Computed values

With MACE-MPA-0 (machine-learned potential), we obtain for ordered Ba0.5Sr0.5RuO3 (Amm2, no. 38) a bulk modulus of 144 GPa. Calculations on PtCoGeSi (Pmc21, no. 26) with SevenNet-0 (machine-learned potential) yield a bulk modulus of 137 GPa. With DFT (PBE), we obtain for NaAs (P4/mmm, no. 123) a bulk modulus of 41 GPa. Calculations on SrNbO2S (P4/mmm, no. 123) with MACE-MPA-0 (machine-learned potential) yield a bulk modulus of 120 GPa. With PET-OMat-S (machine-learned potential), we obtain for RbAg3BrICl2 (P4/mmm, no. 123) a bulk modulus of 22 GPa. Calculations on ordered Mg0.5Zn0.5Se (Cm, no. 8) with MACE-MPA-0 (machine-learned potential) yield a bulk modulus of 49 GPa. With DFT (PBEsol), we obtain for B1 ZrC a bulk modulus of 238 GPa. Experimentally, it has a bulk modulus of 223.1 GPa. With DFT (PBE), we obtain for Hg2ZnSTe2 (P3m1) (on the lattice of Cd2ZnSTe2) a bulk modulus of 42 GPa. Calculations on RhPtCu2Al8 (C222, no. 21) with MACE-MPA-0 (machine-learned potential) yield a bulk modulus of 140 GPa. With MACE-MPA-0 (machine-learned potential), we obtain for CoNi2Al2 (I4/mmm, no. 139) a bulk modulus of 165 GPa. Calculations on HfSnSSe3 (P3m1, no. 156) with DFT-LDA yield a bulk modulus of 46 GPa. Calculations on K2TaVO6 (Fm-3m, no. 225) with MACE-MPA-0 (machine-learned potential) yield a bulk modulus of 171 GPa. Calculations on Sc2YAlN4 (P4/mmm, no. 123) with DFT (PBEsol) yield a bulk modulus of 193 GPa. Calculations on Ni3Au2Cd3 (Pmmm) with SevenNet-l3i5 (machine-learned potential) yield a bulk modulus of 125 GPa. Calculations on NbMo2N3 (P63/mmc, no. 194) with PET-MAD-S 1.6 (machine-learned potential) yield a bulk modulus of 299 GPa. Calculations on ZrMoN2 (P-6m2) with PET-MAD-S 1.6 (machine-learned potential) yield a bulk modulus of 247 GPa. With DFT (PBE), we obtain for CdGeTi2O6 (R3, no. 146) a bulk modulus of 108 GPa. Calculations on rock-salt TiC with PET-MAD-S 1.6 (machine-learned potential) yield a bulk modulus of 247 GPa. Experiment gives it a bulk modulus of 242 GPa (NaCl structure, from elastic constants). Calculations on Ni (Fm-3m, no. 225) with DFT (r2SCAN) yield a bulk modulus of 216 GPa. Measurements on Ni (Fm-3m) find a bulk modulus of 180 GPa (fcc). Calculations on rock-salt CdS (Fm-3m) with r2SCAN+D3(BJ) yield a bulk modulus of 87 GPa. Experimentally, CdS (P63mc) has a bulk modulus of 64.3 GPa. With DFT-LDA, we obtain for zinc-blende GaSb (F-43m, no. 216) (lattice parameters set to GaBi values) a bulk modulus of 34 GPa. Measurements on unstrained GaSb (zincblende, F-43m) find a bulk modulus of 56 GPa. With DFT (PBEsol), we obtain for CsCl-type AuZn a bulk modulus of 144 GPa. Measurements on it find a bulk modulus of 138.4 GPa (single crystal, from measured elastic constants). Calculations on ordered In0.75Ga0.25H3 (R-3m, no. 166) with SevenNet-0 (machine-learned potential) yield a bulk modulus of 21 GPa. Calculations on AuCu3-type YIn3 (Pm-3m) with DFT (r2SCAN) yield a bulk modulus of 60 GPa.